Benchmark for Ce(IO3)2F2 (Pna21)

Volume: measured: 14.69 Å³/atom (100 K, diffraction) | calculated: DFT (r2SCAN) 15.21 Å³/atom